Simulation summary

Task: estimate the PET-OMat-S (machine-learned potential) result for ordered Sc₀.₇₅Al₀.₂₅N (space group #11).
Answer: cell volume per atom 11 Å³/atom

Experimentally, Ni2SiO4 (Fd-3m) has a volume of 9.30 Å³/atom (293 K, diffraction).
Task: estimate the GGA-PBE result for Ni2SiO4 (space group Fd-3m) (no spin).
Answer: cell volume per atom 9 Å³/atom

Q: What does MACE-MPA-0 (machine-learned potential) give for In3 S1 Te2 (space group #164) ((0001)-plane biaxial strain: -1.5%)?
A: The cell volume per atom is 28 Å³/atom.

Q: What does optB88-vdW give for Ni1 Pt1 Ru2 (space group #10) (6 GPa)?
A: The cell volume per atom is 13 Å³/atom.

Task: estimate the GGA-PBE result for Ag5InSn2 (space group Pmm2) (at 4 GPa).
Answer: cell volume per atom 20 Å³/atom

Task: estimate the PET-MAD-S 1.6 (machine-learned potential) result for N2 Ta1 V1 (space group #25).
Answer: cell volume per atom 10 Å³/atom

Task: estimate the PET-OMat-S (machine-learned potential) result for Co3NiSi4 (space group P21) (+1.5% biaxial strain in the (100) plane).
Answer: cell volume per atom 11 Å³/atom

Task: estimate the r²SCAN result for PbZnSSe (space group P4/mmm).
Answer: cell volume per atom 23 Å³/atom

Q: What does PET-OMat-S (machine-learned potential) give for ordered Hg₀.₅Zn₀.₅O (space group #156) (10 GPa)?
A: The cell volume per atom is 14 Å³/atom.

Q: What does PBE+D4 give for ordered Mg₀.₅Zn₀.₅F₂ (space group #65)?
A: The cell volume per atom is 12 Å³/atom.

Task: estimate the GGA-PBEsol result for TiSiO4 (space group Cmmm) (-1.5% biaxial strain in the (001) plane).
Answer: cell volume per atom 9 Å³/atom

Task: estimate the r²SCAN result for Pt3PdGe4 (space group Pm) (+1% uniaxial strain along [010]).
Answer: cell volume per atom 16 Å³/atom

Task: estimate the r²SCAN result for Ba1 O9 Sn3 Sr2 (space group #123) (+0.8% uniaxial deformation along [110]).
Answer: cell volume per atom 14 Å³/atom

Experiment gives PbZrO3 (Amm2) a volume of 14.36 Å³/atom (diffraction).
Task: estimate the GGA-PBE result for lead zirconate (PbZrO₃) (space group #38).
Answer: cell volume per atom 15 Å³/atom

Q: What does PET-OMAD-S (machine-learned potential) give for HfZrS4 (space group P21/m)?
A: The cell volume per atom is 19 Å³/atom.

Task: estimate the GGA-PBEsol result for ordered Sc₀.₄In₀.₄Al₀.₂N (space group #12).
Answer: cell volume per atom 11 Å³/atom

Task: estimate the PET-OMat-S (machine-learned potential) result for CaSrTi2O6 (space group Pmm2) (-1% biaxial strain in the (001) plane).
Answer: cell volume per atom 12 Å³/atom

Task: estimate the GGA-PBEsol result for Co1 Ni2 Si6 (space group #71).
Answer: cell volume per atom 13 Å³/atom

Task: estimate the GGA-PBEsol result for Si2GeSn (space group Cm) (+1% biaxial strain in the (001) plane).
Answer: cell volume per atom 24 Å³/atom

Q: What does GGA-PBEsol give for ordered In₀.₅Ga₀.₅Sb (space group #216)?
A: The cell volume per atom is 31 Å³/atom.

Q: What does GGA-PBEsol give for Ba2 O6 Sn1 Ti1 (space group #123) ((001)-plane biaxial strain: +2%)?
A: The cell volume per atom is 14 Å³/atom.

In the lab, Sb2 Sn1 Te4 (R-3m) shows a volume of 31.94 Å³/atom (diffraction).
Task: estimate the r²SCAN result for Sb2 Sn1 Te4 (space group #119).
Answer: cell volume per atom 34 Å³/atom

Q: What does PET-OMat-S (machine-learned potential) give for ordered Zr₀.₅Ti₀.₅O₂ (space group #18) ((010)-plane biaxial strain: -1.5%)?
A: The cell volume per atom is 11 Å³/atom.

Task: estimate the MACE-MPA-0 (machine-learned potential) result for As3 Ga2 In1 (space group #20).
Answer: cell volume per atom 26 Å³/atom